cubic Ba2YPaO6 in Fm-3m, P = 5 GPa
functional: HSE06
theoretical band gap: 5.54 eV

VS2, sheet, -1.2% biaxial strain in its plane
functional: LDA
theoretical band gap: 0.00 eV

Al2SeS in Pmn21, -1% uniaxial strain along [001]
functional: HSE06@PBE
theoretical band gap: 2.40 eV

tetragonal SrZn2Ge2 in I4/mmm, P = 0.5 GPa
functional: LDA
theoretical band gap: 0.00 eV
lab value: SrZn2Ge2 (I4/mmm) at ambient pressure: band gap = 0 eV (metallic, no gap)

rhombohedral NaLiBi2O6 in R3
functional: HSE06@PBE
theoretical band gap: 2.50 eV

orthorhombic W2MoGeSi5 in Fmm2, (001) plane strained biaxially by +0.8%
functional: LDA
theoretical band gap: 0.00 eV

trigonal WMoSe3Te in P3m1, ε_[1-100] = -1.5%, uniaxial
functional: LDA (VWN)
theoretical band gap: 0.61 eV

orthorhombic ZrO2 in Pca2_1, ε_[001] = +2.25%, uniaxial
functional: LDA
theoretical band gap: 3.66 eV
lab value: unstrained ZrO2 (phase not stated): band gap = 5.8 eV

Sb2I2F11 in C2
functional: vdW-DF2
theoretical band gap: 0.00 eV

Pb2HfSnO6 in P4/mmm
functional: RPBE
theoretical band gap: 1.84 eV

Ga3AlO6 in R3
functional: mBJ
theoretical band gap: 4.98 eV
lab value: Al0.5Ga1.5O3 (alloy, monoclinic beta, C2/m): band gap = 5.15 eV (film, XPS energy loss onset)

orthorhombic AlGaB2N4 in Amm2, ε_[001] = +1%, uniaxial
functional: PBEsol
theoretical band gap: 2.92 eV

orthorhombic TiNb4VN6 in Pmm2, P = 8 GPa
functional: r2SCAN
theoretical band gap: 0.00 eV

trigonal YMoSe3 in P3m1, ε_[11-20] = -0.75%, uniaxial
functional: LDA
theoretical band gap: 0.00 eV

trigonal Ag2CuIn in P3m1, P = 4 GPa
functional: PBEsol
theoretical band gap: 0.00 eV

hexagonal MgZnSe2 in P6_3mc, (0001) plane strained biaxially by +1.2%
functional: HSE06@PBE
theoretical band gap: 2.35 eV

brannerite-type ThTi2O6, ε_[001] = +3%, uniaxial
functional: LDA
theoretical band gap: 2.90 eV

tetragonal Pb2TiSiO6 in P4/mmm, P = 7.5 GPa
functional: GLLB-SC
theoretical band gap: 2.61 eV

InGaSeTe, 2D sheet, biaxial strain ε∥ = +1.2%
functional: PBE
theoretical band gap: 0.53 eV

zinc-blende GaP in F-43m
functional: HSE06@PBE
theoretical band gap: 2.26 eV
lab value: band gap = 2.2 eV (surface-barrier photoresponse)

tetragonal MgZnO2 in P-4m2, under +3% shear between [100] and [001]
functional: GW (G0W0@PBE)
theoretical band gap: 3.55 eV
lab value: Mg0.5Zn0.5O (alloy): band gap = 4.5 eV (film)

PbSi3C2Ge2 in Cmm2, -3% uniaxial strain along [001]
functional: r2SCAN
theoretical band gap: 0.00 eV

Mn2Fe3CoNi4 in P4mm
functional: PBE
theoretical band gap: 0.00 eV

monoclinic TiSi3O8 in C2/m
functional: LAK
theoretical band gap: 2.36 eV